Calculated properties

At the DFT-r2SCAN level, a neutral native Sn interstitial (Sn_i) in SnSi3 (No. 5) (32-atom supercell) shows a DOS within ~0.4 eV of EF of 0.212 states/eV per atom.

At the DFT-PBE level, a (11-20)-oriented lithium arsenide surface (No. 191) (4.5 Å thin film) shows a surface formation energy of 0.42 J/m^2.

According to DFT-r2SCAN, a (11-20)-oriented Al4CuPt surface (No. 166) (4.1 Å thin film) has a vacuum work function of 4.52 eV.

At the SevenNet-l3i5 (machine-learned potential) level, TiWO4 (No. 51) (remark: doubtful: it relaxed to a cell whose proportions differ from the given one's by over 8%) shows an atomic volume of 12.9 Å3/atom.

At the PBE+D3(BJ) level, a 2D slab of Al2TeSe (No. 160) (1-layer) shows a harmonic average of the effective mass of holes over crystal directions of 0.227 m₀.

According to PW91, a (110)-oriented iron monoaluminide surface (No. 221) (10.1 Å thin film) has a total magnetic moment per atom of 0.59 μB per atom.

According to MACE-MPA-0+D3(BJ) (machine-learned potential), a neutral native P interstitial (P_i) in Ca4PBiO (No. 107) (pure-element reservoirs, 35-atom supercell) has a formation energy of 0.06 eV.

At the DFT-PBE level, Cd substituting for As in Tl2As2SnS6 (P-3) (1 in 6) shows a computed largest energy gap near the Fermi level of 0.968 eV and a computed electronic gap between occupied and empty levels of 0.000 eV. Measurements on undoped Tl2As2SnS6 (P-3) find an optical gap of 1.68 eV (at an unstated temperature, by diffuse reflectance).

According to DFT-r2SCAN, bct tin (No. 139) has a DOS within ~0.4 eV of EF of 0.518 states/eV per atom.

At the DFT-PBEsol level, a (100)-oriented Al5Ag surface (No. 12) (7.0 Å thin film) shows a vacuum work function of 4.06 eV.

According to r²SCANh, AlGaSc2O6 (No. 8) has a computed largest energy gap near the Fermi level of 4.374 eV and a computed electronic gap between occupied and empty levels of 4.374 eV.

At the r²SCAN+rVV10 level, a (10-10)-oriented ZnMgSe2 surface (No. 166) (7.7 Å thin film) shows a valence band maximum below the vacuum level of 5.29 eV.

According to MACE-MPA-0 (machine-learned potential), TiHf2GeO8 (No. 47) has an atomic volume of 11.5 Å3/atom.

At the DFT (LDA) level, a (100)-oriented NbTiGe2 surface (No. 65) (7.2 Å thin film) shows a DOS within ~0.2 eV of EF of 0.957 states/eV per atom.

At the DFT-PBEsol level, In2ScYN4 (No. 12) shows a formation energy per atom of -0.90 eV atom⁻¹.

At the PBE+SOC level, a (100) film of SrSnP (about 9 Å thick (on the ordered crystal's own axes), with Cd for the outermost Sn) shows a DOS within ~0.2 eV of EF of 0.420 states/eV per atom.

According to DFT-r2SCAN, neutral O at an interstitial site (O_i) in zirconium nitride (No. 194) (36-atom supercell) has a DOS within ~0.4 eV of EF of 0.241 states/eV per atom.

According to DFT-r2SCAN, 6H-silicon carbide (No. 186) has a computed largest energy gap near the Fermi level of 2.391 eV and a computed electronic gap between occupied and empty levels of 2.391 eV. Experimentally, SiC (P63mc) has a band gap of 3.0 eV (6H, 300 K).

At the DFT-r2SCAN level, neutral Li at an interstitial site (Li_i) in Ta2AsP (No. 44) (pure-element reservoirs, 36-atom supercell) (remark: doubtful: it includes the strain energy of another functional's geometry) shows a formation energy of 1.08 eV.

According to PET-OMat-S (machine-learned potential), ZnCdTe2 (No. 122) has an atomic volume of 32.8 Å3/atom.

According to DFT (LDA), a (10-10)-oriented Zn3Cd3TeS2Se3 surface (No. 157) (6.3 Å thin film) (remark: doubtful: it includes the strain energy of another functional's geometry) has a surface formation energy of 0.50 J/m^2.

According to DFT-r2SCAN, a (10-10) film of Al5GaN6 (about 9 Å thick ({11-20} on the underlying hexagonal axes)) has a valence band maximum below the vacuum level of 6.00 eV.

At the WC level, Ti2ZrHfO8 (No. 82) (remark: doubtful: it includes the strain energy of another functional's geometry) shows a formation energy per atom of -3.35 eV atom⁻¹.

At the HSE06@PBE level, a (10-10)-oriented SiGe surface (No. 166) (3.4-Å-thick slab passivated with hydrogen) shows an EA of 2.61 eV.

According to DFT-PBEsol, MoSnS2Se2 (No. 6) (remark: doubtful: it includes the strain energy of another functional's geometry) has a formation energy per atom of -0.33 eV atom⁻¹.

According to PBE+D3, Zn incorporated on the Ga sublattice (ZnGa) in chalcopyrite silver gallium sulfide (1/8 substitution) (remark: doubtful: it includes the strain energy of another functional's geometry) has a substitution energy of 0.96 eV.

At the DFT-PBE level, a (001)-oriented Ge4Si surface (No. 12) (5.5-Å-thick slab passivated with hydrogen) shows a surface energy referenced to the bulk and molecular H2 of 0.517 J/m^2.

According to DFT-PBEsol, a neutral Te vacancy in InTe (Fm-3m) (32-atom cell) has an avg. 1NN radial relaxation around the defect (+ outward, − inward) of -0.272 Å and a largest displacement of a host atom of 1.386 Å.

According to MACE-MPA-0 (machine-learned potential), Rh substituting for Pt in TiPtSe2Te2 (P-3m1) (1 in 4) (remark: doubtful: it includes the strain energy of another functional's geometry) has a substitution energy of -0.22 eV.

At the DFT-PBE level, a (10-10)-oriented NiAs-type titanium monosulfide surface (5.6 Å thin film) shows a vacuum work function of 3.89 eV.

At the DFT-PBEsol level, a (110)-oriented thortveitite-type indium germanate surface (No. 12) (15.7 Å thin film) shows an EA of 5.81 eV.

At the DFT-PBEsol level, In incorporated on the Si sublattice (InSi) in Al2CaSi2 (No. 164) (1/12 substitution) shows a DOS within ~0.4 eV of EF of 0.209 states/eV per atom.